PET-OMat-S+D3(BJ) (machine-learned potential) run on NaAgIn2Se4 [I-4], 1 + 1 superlattice finished: volume = 28.9 Å³/atom
PBE run on MnCdPI [P3m1] finished: volume = 23.7 Å³/atom
PBEsol run on Ga2O3 [Cmc21] finished: volume = 14.4 Å³/atom; vs experimental value: Ga2O3 (C2/m): volume = 10.44 Å³/atom (273 K, diffraction)
SevenNet-0 (machine-learned potential) run on Fe2CoPt3Rh2 [Pmm2] finished: volume = 13.8 Å³/atom